Computed values

Task: estimate the r²SCAN result for a (120)-oriented surface of orthorhombic Ba2ZnSb2 (Ibam).
Answer: surface energy per unit area 0.46 J m⁻²

Task: estimate the r²SCAN result for hexagonal TlVF3 (P6_3/mmc).
Answer: cell volume per atom 16.2 Å^3/atom

Task: estimate the r2SCAN+rVV10 result for a (0001)-oriented surface of rhombohedral Al3RhO6 (R3).
Answer: surface energy per unit area 2.01 J m⁻²

Task: estimate the r2SCAN+U+rVV10 result for Ti2SnO4 (Pmma) (remark: the magnetic order is undecided).
Answer: magnetic moment 0.02 μB/atom

Q: What does r²SCAN give for monoclinic Mn5NiSi6 (P2_1)?
A: The largest site-resolved magnetic moment is 2.18 μB, the magnetisation μ_0M is 0.77 T, the abs(P(E_F)) is 52 % and the FM stabilisation energy against the most favourable competing order is 16 meV per magnetic atom.

Task: estimate the r²SCAN result for orthorhombic Mg2MnRuN4 (Imma).
Answer: calculated bandgap energy 0.00 eV

Task: estimate the HSE result for orthorhombic NiPtS2 (Pmna).
Answer: calculated bandgap energy 1.71 eV

Q: What does HSE give for cubic Ba2CePtO6 (Fm-3m)?
A: The calculated bandgap energy is 3.26 eV.

Task: estimate the HSE06+D3 result for monoclinic In2Ge3Sb2 (Pc).
Answer: magnetic moment 0.00 μB/atom

Task: estimate the r²SCAN result for SrZnSn5 (R3m).
Answer: formation enthalpy -0.20 eV per atom

Task: estimate the r2SCAN+U result for LuCuO3 (P63cm).
Answer: mass density 8.14 g/cc, decomposition energy ΔE_d (compound minus competing phases) 80 meV/atom and density of states at the Fermi energy 0.10 per eV per atom

Task: estimate the r²SCAN result for In3C2F (P3).
Answer: formation enthalpy -0.58 eV per atom

Q: What does r2SCAN+rVV10 give for monoclinic BiCuO2F (Cc)?
A: The cell volume per atom is 12.9 Å^3/atom.

Q: What does HSE give for LiMnGaF6 (P321)?
A: The calculated bandgap energy is 5.43 eV.

Q: What does r²SCAN give for ZnCr2TiN2 (P63/mmc)?
A: The magnetic moment is 0.00 μB/atom.

Task: estimate the r²SCAN result for orthorhombic Re9Os9B2 (Pmm2).
Answer: magnetic moment 0.00 μB/atom

Task: estimate the r²SCAN result for SrScO2 (C2/m).
Answer: magnetic moment 0.01 μB/atom

Task: estimate the r²SCAN result for orthorhombic Ca2CoRh4B4 (Fmmm).
Answer: magnetic moment 0.00 μB/atom

Task: estimate the r²SCAN result for trigonal Y2TiAl (P3) (remark: the magnetic order is undecided).
Answer: largest site-resolved magnetic moment 0.61 μB, magnetisation μ_0M 0.08 T and abs(P(E_F)) 30 %

Task: estimate the r²SCAN result for cubic CsAgF6 (Fm-3m).
Answer: cell volume per atom 27.8 Å^3/atom

Q: What does r2SCAN+rVV10 give for triclinic BiSb2S5 (P-1)?
A: The mass density is 4.63 g/cc, the decomposition energy ΔE_d (compound minus competing phases) is 36 meV/atom and the cohesive energy (E_coh) is 3.25 eV per atom.

Experiment gives SiO2 (P3221) a band gap of 9.0 eV (quartz, approximate). Experiment gives SiO2 (P42/mnm) an optical gap of 8.75 eV (single crystal, 290 K, optical absorption threshold).
Q: What does QSGW with the vertex give for alpha-quartz SiO2 (P3_221)?
A: The QP energy gap at the vertex-corrected QSGW level is 10.65 eV and the smallest direct gap in vertex-corrected quasiparticle self-consistent GW is 10.94 eV.

Task: estimate the r2SCAN+U result for tetragonal Fe2MoO6 (P-42_1m).
Answer: mass density 5.11 g/cc

Task: estimate the r²SCAN result for rhombohedral BeTa2O6 (R32).
Answer: bulk modulus 164 GPa

Q: What does r²SCAN give for monoclinic Y2IrO5 (C2/m)?
A: The largest site-resolved magnetic moment is 0.46 μB, the magnetisation μ_0M is 0.00 T and the FM stabilisation energy against the most favourable competing order is -4 meV per magnetic atom.

Task: estimate the r2SCAN+rVV10 result for SmPtGeBr7 (P-1).
Answer: mass density 5.30 g/cc and decomposition energy ΔE_d (compound minus competing phases) 61 meV/atom

Q: What does revTPSS give for tetragonal FeO2 (P4_2/mnm)?
A: The mass density is 5.50 g/cc.

Task: estimate the r²SCAN result for orthorhombic perovskite BaPbO3.
Answer: bulk modulus 117 GPa

Q: What does r2SCAN+rVV10 give for orthorhombic WOI2 (Cmce)?
A: The mass density is 6.06 g/cc, the decomposition energy ΔE_d (compound minus competing phases) is 128 meV/atom and the cohesive energy (E_coh) is 4.34 eV per atom.

Task: estimate the HSE result for triclinic Y2Zr2O7 (P1).
Answer: calculated smallest valence-to-conduction band separation at the same k-point 5.51 eV and bandgap calculated with spin–orbit coupling (SOC) 5.47 eV

Q: What does r²SCAN give for trigonal Sc2In2N3 (P-3m1)?
A: The mass density is 6.15 g/cc, the decomposition energy ΔE_d (compound minus competing phases) is 73 meV/atom, the cohesive energy (E_coh) is 5.09 eV per atom and the density of states at the Fermi energy is 0.04 per eV per atom.

Task: estimate the GGA-PBEsol result for orthorhombic Ti5Co2AgC5 (Pmma).
Answer: modulus of rigidity 128 GPa and Young's modulus (Y) 320 GPa